Simulation summary

Crystal; Symmetry; System; experiment; Functional; Remark; Calculated minimum vertical band gap [eV]
BaCu2Se2; I4_1/amd; -; BaCu2Se2 (Pnma): band gap = 1.8 eV (powder, 295 K, diffuse reflectance); LC-ωPBE; -; 7.281
Al3BP3As; Pmm2; -; -; MGGAC; -; 1.581
AlB2N3; P3m1; at p = 1.5 GPa; -; r²SCAN0; -; 6.897
HgZn4STe4; R3m; -; -; r²SCAN-L; -; 0.146
RbHgBiBr3Cl3; P1; -; -; hybrid DFT (HSE06); -; 3.935
In3GaSe2S2; R3m; at 6 GPa; -; rVV10; -; 0.585
Cs2RuO2Cl4; I4/mmm; -; -; hybrid DFT (HSE06); -; 3.058
TiRuFeGe; F-43m; +3% uniaxial strain along [001]; -; revTPSS; doubtful: the gap is so narrow that the bands may be crossed or inverted; 0.148
MgZrTiO5; Cmc2_1; at p = 8 GPa; -; hybrid DFT (HSE06); -; 5.209
MgHgS2; R3m; cell parameters taken from MgCdS2; -; hybrid DFT (HSE06); -; 1.749
In3YSb2S6; Cm; -; -; DFT (r2SCAN); -; 1.585
Ba3As2Sb; P-62m; -; -; hybrid DFT (HSE06); -; 1.072
SrCaLaTaO6; Cm; -; -; DD-PBE0; -; 6.041
CsScTe2; R3m; -; -; DFT (r2SCAN); -; 1.606
CsPbInCl6; P312; -; -; DFT (r2SCAN); -; 4.100
barium carbonate (BaCO3); Ama2; cell parameters taken from SrCO3; -; DD-r²SCANH; doubtful: a control may not isolate what it is meant to, or may not be quite as described; 8.062